Simulation summary

We ran LAK on hexagonal diamond Si [P63/mmc] and found that its volume is 20 Å³ per atom. In experiments on Si (Fd-3m), the volume is 20.02 Å³/atom (298 K, diffraction). When Rh7Pt2 [P-31m] is calculated with DFT (r2SCAN), the calculated band gap is 0.0 eV.